Compound & Space group & Case & Method & Remark & Result & experimental value \\
\hline
orthorhombic chromium vanadate & - & - & SCAN & not the ground state & largest local magnetic moment (spin contribution) 2.794 μB & ordered moment 2.1 μB (powder, for Cr, 4.2 K, low-resolution neutron diffraction) \\
InGa2AlSb4 & #160 & +1% biaxial strain parallel to (11-20) & PBE+D3 & - & elastic strain energy 1.936 meV/atom; mean in-plane normal stress in the tension-positive convention 0.958 GPa & - \\
Sc6GaN7 & #71 & - & SevenNet-0+D3(BJ) (machine-learned potential) & - & bulk elastic modulus 214 GPa & - \\
In5P3As2 & #119 & - & DFT-PBE & - & formation enthalpy -0.24 eV/atom & - \\
SnSi5C6 & #156 & under uniaxial strain of -1.5% in the [0001] direction & SevenNet-l3i5 (machine-learned potential) & - & cell volume per atom 11.3 Å³/atom & - \\
Ru2Ge3 & P-4c2 & - & DFT (r2SCAN) & - & hole effective mass (harmonic mean over directions) 0.270 m₀ & - \\
Sr2HfZrO6 & #127 & +1.2% biaxial strain parallel to (001) & DFT-PBE & - & computed minimum direct band gap 3.813 eV & - \\
InAl3O6 & #8 & - & HSE06@PBE & - & computed minimum direct band gap 4.265 eV & - \\
In2GaP2Sb & #156 & - & DFT-PBE & doubtful: it includes the strain energy of another functional's geometry & formation enthalpy -0.19 eV/atom & - \\
TaNbGe & #156 & - & DFT-PBE & without LO-TO splitting & top zone-centre optical mode 268 cm-1 & - \\
rock-salt cesium bromide & #225 & - & DFT-PBE & - & cell volume per atom 50.4 Å³/atom & - \\
Mg3Cd & #221 & in the Mg3Tm lattice & DFT-PBEsol & - & elastic constant C44 9.58 GPa; ν_VRH 0.289; polycrystalline longitudinal elastic wave velocity v_l 3.153 km s⁻¹; S-wave velocity of the polycrystalline material 1.716 km s⁻¹; θ_D^el 194.0 K & unstrained Mg3Cd (P63/mmc): Debye temperature 290 K (calorimetric, low-temperature limit) \\